First-principles data

Mn₂CoO₃ [P-3m1]
functional: SevenNet-0 (machine-learned potential)
lowest optical phonon at the zone centre (negative if imaginary): 60.89 cm⁻¹

IrSi2 [Fm-3m], +1.2% uniaxial strain along [001]
functional: r²SCAN
lowest optical phonon at the zone centre (negative if imaginary): 270.8 cm⁻¹

Al₄P₂AsSb [Pmm2], ε_[010] = -1%, uniaxial
functional: GGA-PBEsol
lowest optical phonon at the zone centre (negative if imaginary): 65.76 cm⁻¹

Co₃Pd₄Ni₃ [Cm]
functional: EAM (force field)
lowest optical phonon at the zone centre (negative if imaginary): 78.61 cm⁻¹

TaNbN2 [P-3m1]
functional: MACE-MPA-0 (machine-learned potential)
lowest optical phonon at the zone centre (negative if imaginary): 92.54 cm⁻¹

BaSrZr₂O₆ [Amm2]
functional: SevenNet-0 (machine-learned potential)
lowest optical phonon at the zone centre (negative if imaginary): -32.48 cm⁻¹

TiCoSi [P-62m], biaxially strained by -0.5% in the (0001) plane
functional: GGA-PBE
lowest optical phonon at the zone centre (negative if imaginary): 97.02 cm⁻¹

FeBi2SnO6 [Cm]
functional: SevenNet-0 (machine-learned potential)
remark: not the ground state
lowest optical phonon at the zone centre (negative if imaginary): -64.98 cm⁻¹

monoclinic Na₂CO₃, biaxially strained by -1.5% in the (001) plane
functional: r²SCAN
lowest optical phonon at the zone centre (negative if imaginary): -58.61 cm⁻¹
mean electronic relative permittivity: 2.281
long-wavelength refractive index (mean over directions): 1.510
measured: unstrained Na2CO3 (C2/m): refractive index 1.535 (powder)

Cs₂K₃CuO₂Te [P-4m2]
functional: MACE-MPA-0 (machine-learned potential)
lowest optical phonon at the zone centre (negative if imaginary): 33.83 cm⁻¹

tetragonal rutile SnO₂
functional: PET-MAD-S 1.6 (machine-learned potential)
lowest optical phonon at the zone centre (negative if imaginary): 118.8 cm⁻¹

cubic perovskite CaHfO₃
functional: AM05
lowest optical phonon at the zone centre (negative if imaginary): -157.2 cm⁻¹

SnGeTe₂ [R-3m]
functional: GGA-PBE
lowest optical phonon at the zone centre (negative if imaginary): -61.31 cm⁻¹

WS₂, two-dimensional crystal, εxx = +4.5%, other strain components zero, x ∥ shortest lattice vector
functional: GGA-PBE
lowest optical phonon at the zone centre (negative if imaginary): 275.7 cm⁻¹

InAlO₃ [R-3c]
functional: GGA-PBEsol
lowest optical phonon at the zone centre (negative if imaginary): -139.0 cm⁻¹
mean electronic relative permittivity: 4.537
long-wavelength refractive index (mean over directions): 2.130

RbAu3Se2 [P-3m1], +1.2% biaxial strain in the (0001) plane
functional: GGA-PBEsol
lowest optical phonon at the zone centre (negative if imaginary): 35.25 cm⁻¹
mean electronic relative permittivity: 7.255
long-wavelength refractive index (mean over directions): 2.693

Cu₂In₂S₃Se [C2]
functional: GGA-PBEsol
lowest optical phonon at the zone centre (negative if imaginary): 66.47 cm⁻¹

ScCu₂ [I4/mmm], under 5 GPa pressure
functional: GGA-PBEsol
lowest optical phonon at the zone centre (negative if imaginary): 179.4 cm⁻¹

NbAs [I4₁md], ε_[100] = +1.5%, uniaxial
functional: PET-OMat-S+D3(BJ) (machine-learned potential)
lowest optical phonon at the zone centre (negative if imaginary): 148.9 cm⁻¹

CdMg₃F₈ [C2/m]
functional: GGA-PBEsol
lowest optical phonon at the zone centre (negative if imaginary): 72.65 cm⁻¹
mean electronic relative permittivity: 2.163
long-wavelength refractive index (mean over directions): 1.471

PtPd₂NiSi₂ [P-4m2]
functional: PET-OMat-S (machine-learned potential)
lowest optical phonon at the zone centre (negative if imaginary): 104.8 cm⁻¹

K₂NaAlF₆ [Fm-3m], biaxially strained by +1.5% in the (111) plane, cell otherwise fixed
functional: GGA-PBE
lowest optical phonon at the zone centre (negative if imaginary): 38.15 cm⁻¹
mean electronic relative permittivity: 1.949
long-wavelength refractive index (mean over directions): 1.396
birefringence (extraordinary less ordinary index): 0.000
measured: unstrained K2NaAlF6 (Fm-3m): refractive index 1.376 (at 589 nm)

InAlPSb [R3m]
functional: GGA-PBEsol
lowest optical phonon at the zone centre (negative if imaginary): 48.76 cm⁻¹

Ga₄NP₃ [P-4m2], shear strain of +4.5% between the [100] and [001] directions
functional: GGA-PBE
lowest optical phonon at the zone centre (negative if imaginary): 83.47 cm⁻¹